Simulation summary

r2SCAN gives Al2BaO4 (No. 82) a theoretical minimum direct band gap of 4.85 eV. In the lab, Al2BaO4 (P63) shows an optical gap of 6.5 eV (roughly, at 10 K, by ultraviolet excitation spectroscopy, on a powder).